Computed values

Ge8SSe7 (space group Pm, #6) ((001) in-plane biaxial strain of -1.5%) was studied in LAK, where its mean electron effective mass equals 0.25 m_e. A sheet of SnTe (+1.5% uniaxial strain in its plane, at right angles to a shortest lattice vector) was studied in DFT (PBE), where its energy relative to the unstrained cell equals 1.026 meV/atom and its uniaxial stress, positive in tension equals 0.469 N/m. cubic perovskite PbSnO3 (space group Pm-3m) was studied in rSCAN (remark: doubtful), where its hole mass (harmonic mean over directions) equals 1.481 m_e. Within revPBE, ZrTiS4 (space group P4/nbm) (started as Pban) (remark: doubtful: it includes the strain energy of another functional's geometry) is found to have a formation energy of -1.08 eV/atom. Ti3Se2Te4 (space group P3m1, #156) was studied in DFT-LDA (remark: doubtful: it includes the strain energy of another functional's geometry), where its formation energy equals -0.87 eV/atom. PbSi5C6 (space group Cm, #8) was studied in GLLB-SC, where its mean electron effective mass equals 0.33 m_e. Within DFT (PBEsol), LaAgPb5 (space group P4/mmm, #123) ((001) in-plane biaxial strain of +1.5%) is found to have a volume of 28.9 Å³/atom. Within PET-OMat-S (machine-learned potential), RuPtNi6 (space group Pmm2) is found to have a shear modulus (Hill average) of 75.71 GPa and a Young's modulus (Hill average) of 201.5 GPa. AuInSnO4 (space group Pmc21, #26) was studied in DFT (PBE), where its volume equals 13.8 Å³/atom. Within MACE-MPA-0 (machine-learned potential), LiLaCdP2 (space group Pmmm, #47) is found to have a shear modulus (Hill average) of 26.52 GPa and a Young's modulus (Hill average) of 69.60 GPa. In2PO5 (space group P-1, #2) ((001) in-plane biaxial strain of -1.5%) was studied in DFT (PBEsol) (remark: doubtful), where its hole mass (harmonic mean over directions) equals 2.314 m_e. HfTi2N3 (space group Immm, #71) was studied in r2SCAN+rVV10 (remark: doubtful: it includes the strain energy of another functional's geometry), where its formation energy equals -2.04 eV/atom. Measurements on unstrained BN (P-6m2) find an optical gap of 6.04 eV (deep-UV cryogenic micro-photoluminescence of the exciton). Within r2SCAN+rVV10, BN (space group P-6m2) (-1% biaxial strain in the (0001) plane) is found to have a calculated band gap of 4.94 eV. Co3NiCu3Zn (space group P-6m2, #187) was studied in MACE-MPA-0 (machine-learned potential), where its volume equals 11.6 Å³/atom. Within DFT (PBE), InCuH2O2 (space group P-4m2, #115) is found to have a formation energy of -0.53 eV/atom. Within DFT (r2SCAN), MnFePd6 (space group Fm-3m, #225) ((001) in-plane biaxial strain of +3%) (remark: doubtful) is found to have a spin polarisation near the Fermi level of -37.24 %. Within GFN1-xTB (tight binding), InB6N7 (space group Fmm2, #42) (remark: doubtful) is found to have a hole mass (harmonic mean over directions) of 1.873 m_e. Within DFT (PBEsol), MgZn5O6 (space group P3m1, #156) ((0001) in-plane biaxial strain of +1%) is found to have a volume of 12.0 Å³/atom. Ni3Sn4 (space group C2/m, #12) ((001) in-plane biaxial strain of +1%) was studied in DFT (PBE), where its density of states within about 0.2 eV of the Fermi level equals 0.453 states/eV per atom, its energy relative to the unstrained cell equals 1.662 meV/atom and its mean in-plane stress, positive in tension equals 1.524 GPa. KSrHfBiO6 (space group F-43m, #216) ((001) in-plane biaxial strain of +0.75%) was studied in DFT (PBEsol), where its volume equals 14.3 Å³/atom. NaLiNb2O6 (space group R3, #146) (pressure: 8 GPa) was studied in GW (G0W0@PBE), where its calculated band gap equals 4.71 eV. Within PBE0@PBE, Ge3Si3N8 (space group Pm) (+4.5% shear strain between [100] and [010]) is found to have a calculated smallest direct gap of 5.615 eV. Within DFT (PBE), Pt3NiSi4 (space group Pmc21, #26) is found to have a density of states within about 0.4 eV of the Fermi level of 0.279 states/eV per atom. Hf2PtNiSi2 (space group P21/m) was studied in DFT (PBEsol), where its density equals 12.31 g/cm³, its mean distance to the nearest neighbour equals 2.478 Å, its lattice constant a equals 6.446 Å, its lattice constant b equals 3.815 Å, its lattice constant c equals 7.318 Å and its β of the conventional cell equals 90.78 °.